CdZnSi2As4 (space group I-4), +2% biaxial strain in the (100) plane; PET-MAD-S 1.6 (machine-learned potential) (remark: without LO-TO splitting); highest phonon wavenumber at q = 0 (without LO–TO splitting) 375 cm^-1
ZrO2 (space group P42/nmc), +1% uniaxial strain along [100]; r²SCAN (remark: without LO-TO splitting); highest phonon wavenumber at q = 0 (without LO–TO splitting) 647 cm^-1 [lab value: unstrained ZrO2 (tetragonal, P42/nmc): highest zone-centre phonon 648 cm⁻¹ (powder, Raman spectroscopy)]
Ti2Hf2CN3 (space group Imm2); PET-OMat-S (machine-learned potential) (remark: without LO-TO splitting); highest phonon wavenumber at q = 0 (without LO–TO splitting) 652 cm^-1
IrNbTa₂ (space group Fm3̄m); LDA (remark: without LO-TO splitting); highest phonon wavenumber at q = 0 (without LO–TO splitting) 242 cm^-1